Calculated properties

At the PET-OMat-S (machine-learned potential) level, KTlO (C2/m, no. 12) shows an atomic volume of 24.9 Å^3/atom. Measurements on it find a volume of 23.41 Å³/atom (diffraction).
At the DFT (r2SCAN) level, CoPt6Al (P4/mmm) shows an atomic volume of 14.6 Å^3/atom.
According to DFT (LDA), Nb4Ga3 (P6/mmm, no. 191) (+1% strain applied along the [1-100] axis) has an atomic volume of 15.8 Å^3/atom.
At the PET-MAD-S 1.6 (machine-learned potential) level, ordered Li3Ba2Ta0.5Nb0.5N4 (C2, no. 5) shows an atomic volume of 15.2 Å^3/atom.